DFT results

## orthorhombic Pt<sub>7</sub>Fe<sub>8</sub>Sb [#69], close dopant pair
DFT (r2SCAN) results
density of states within about 0.4 eV of the Fermi energy: 0.541 states/eV per atom
spin polarization P close to the Fermi level: -47.28 %
total magnetic moment per cell: 54.19 μ_B
highest spin moment of any atom: 3.234 μ_B
defect pairing energy (negative when pairing is favourable): 0.425 eV

## tetragonal Bi<sub>2</sub>O<sub>2</sub>Se (bismuth oxyselenide) [#139], Bi-site Gd (Gd<sub>Bi</sub>), 1-in-10 replacement
DFT (PBEsol) results
unit-cell parameter a: 3.868 Å
c lattice constant: 12.13 Å
mean dopant-site bond length (CN = 4): 2.295 Å
ΔV/V (per-atom volumes): -0.451 %

## tetragonal HfSe<sub>4</sub> [#124]
DFT (LDA) results
density of states within about 0.4 eV of the Fermi energy: 0.172 states/eV per atom

## Co<sub>2</sub>BaN<sub>2</sub>, slab model of the (101) surface, film thickness ~8 Å, plane indexed on the ordered lattice, Cu replacing the outermost Co atoms
hybrid DFT (HSE06) results
remark: doubtful
VBM depth below vacuum: 3.76 eV

## rhombohedral potassium metaniobate, O-site Se (Se<sub>O</sub>), 1-in-21 replacement
DFT (LDA) results
remark: doubtful: it includes the strain energy of another functional's geometry
ΔE<sub>sub</sub>: 5.97 eV

## monoclinic In<sub>5</sub>Ag<sub>8</sub>Ni [#6], neutral vacancy on the In sublattice (V<sub>In</sub>) (site 5 of 5), calculated in a cell of 28 atoms
DFT (r2SCAN) results
density of states within about 0.4 eV of the Fermi energy: 0.349 states/eV per atom

## tetragonal BiCuCa [#129]
DFT (LDA) results
average volume per atom: 22.8 Å^3/atom

## cubic AuLa<sub>2</sub>Ge (110) surface [#225], 7.9 Å thick film
HISS+SOC results
remark: doubtful: it includes the strain energy of another functional's geometry
E<sub>surf</sub>: 0.79 J/m^2

## CrSeI [Pmmn], sheet, 3 layers
hybrid DFT (HSE06) results
highest spin moment of any atom: 3.138 μ_B

## tetragonal Rh<sub>4</sub>VMg<sub>3</sub> (110) surface [#123], 4.3 Å thick film
DFT (r2SCAN) results
calculated band gap E<sub>g</sub>: 0.00 eV

## LiCaSn [P-6m2]
DFT (r2SCAN) results
unit-cell parameter a: 4.899 Å
c lattice constant: 10.83 Å
mass density: 3.667 g/cm3
mean nearest-neighbour distance: 2.978 Å
minimum interatomic distance: 2.828 Å

## pyrite platinum dinitride
PET-OMAD-S (machine-learned potential) results
formation energy per atom: 0.19 eV atom⁻¹

## monoclinic HfSc<sub>5</sub>N<sub>4</sub> (100) surface [#12], 20.2 Å thick film
DFT (r2SCAN) results
density of states within about 0.2 eV of the Fermi energy: 0.443 states/eV per atom

## tetragonal MoNb<sub>2</sub> (100) surface [#139], 8.0 Å thick film
DFT (r2SCAN) results
E<sub>surf</sub>: 2.92 J/m^2

## zinc-blende scandium(III) nitride [#216]
hybrid DFT (HSE06) results
calculated band gap E<sub>g</sub>: 3.63 eV
observed: ScN (Fm-3m): band gap = 0.9 eV

## tetragonal Bi<sub>3</sub>SnSc<sub>8</sub> [#107]
DFT (r2SCAN) results
average volume per atom: 24.4 Å^3/atom

## ilmenite-type magnesium metagermanate, Mg-site Er (Er<sub>Mg</sub>), 1-in-8 replacement
HSE12s results
remark: doubtful
calculated largest energy gap near the Fermi level: 5.643 eV
total magnetic moment per cell: 2.25 μ_B
highest spin moment of any atom: 2.968 μ_B
observed: undoped MgGeO3 (Pbca): optical gap = 5.68 eV (polycrystal, 295 K, diffuse reflectance)

## tetragonal Sn<sub>3</sub>AgPd<sub>12</sub> [#123], Sn-site Sb (Sb<sub>Sn</sub>) (site 1 of 2), 1-in-6 replacement
r2SCAN+SOC results
remark: doubtful: it includes the strain energy of another functional's geometry
ΔE<sub>sub</sub>: 0.35 eV

## tetragonal Mo<sub>4</sub>W<sub>5</sub>Nb (101) surface [#123], 12.4 Å thick film
hybrid DFT (HSE06) results
density of states within about 0.2 eV of the Fermi energy: 0.576 states/eV per atom

## La2TaNbO8 [C2]
hybrid DFT (HSE06) results
formation energy per atom: -3.37 eV atom⁻¹

## cubic ordered Ta<sub>0.25</sub>Nb<sub>0.75</sub>Co<sub>2</sub>Al [#221]
DFT (PBEsol) results
average volume per atom: 12.8 Å^3/atom

## Sb2Te5 [C2/m], sheet, 1 layer
rVV10 results
formation energy per atom: 0.17 eV atom⁻¹

## A-site-ordered spinel Cr<sub>4</sub>InCuS<sub>8</sub>, S-site P (P<sub>S</sub>) (next to 3 Cr and 1 In), 1-in-16 replacement
hybrid DFT (HSE06) results
calculated largest energy gap near the Fermi level: 0.636 eV
calculated ε(lowest unoccupied) − ε(highest occupied): 0.000 eV
total magnetic moment per cell: 23 μ_B
highest spin moment of any atom: 3.083 μ_B

## monoclinic InPd<sub>2</sub>O<sub>4</sub> [#15], In-site Zn (Zn<sub>In</sub>), 1-in-4 replacement
r2SCAN+rVV10 results
density of states within about 0.4 eV of the Fermi energy: 0.405 states/eV per atom

## tetragonal Ga<sub>2</sub>TiZr<sub>2</sub> (100) surface [#127], 10.5 Å thick film
HISS results
remark: doubtful: it includes the strain energy of another functional's geometry
E<sub>surf</sub>: 2.24 J/m^2

## SrRuSi3 [I4mm], Al substituting for Si (4-fold site), 1 in 27
hybrid DFT (HSE06) results
density of states within about 0.4 eV of the Fermi energy: 0.394 states/eV per atom

## Zr4TiN5 [I4/m], (110) surface, 20.1 Å film
r2SCAN+SOC results
remark: doubtful: it includes the strain energy of another functional's geometry
E<sub>surf</sub>: 2.33 J/m^2

## hexagonal Sn<sub>3</sub>Ti<sub>5</sub> [#193]
DFT (PBEsol) results
density of states within about 0.4 eV of the Fermi energy: 0.925 states/eV per atom

## hexagonal Ga<sub>2</sub>Pt<sub>3</sub>Sr [#191], neutral vacancy on the Sr sublattice (V<sub>Sr</sub>), relative to the pure elements, supercell of 36 atoms
r2SCAN+SOC results
formation energy E<sub>f</sub>: 3.30 eV

## tetragonal GaPd<sub>4</sub>Y<sub>5</sub> (110) surface [#123], 4.9 Å thick film
PET-OMat-S (machine-learned potential) results
E<sub>surf</sub>: 0.88 J/m^2

## tetragonal Mo<sub>3</sub>Nb<sub>2</sub>Ti [#123], Nb-site Ta (Ta<sub>Nb</sub>), 1-in-8 replacement
rev-vdW-DF2 results
density of states within about 0.4 eV of the Fermi energy: 1.026 states/eV per atom

## monoclinic ReSrO<sub>3</sub> [#12], Re-site vanadium, 1-in-6 replacement
r2SCAN+D3(BJ)-ATM results
ΔE<sub>sub</sub>: -1.62 eV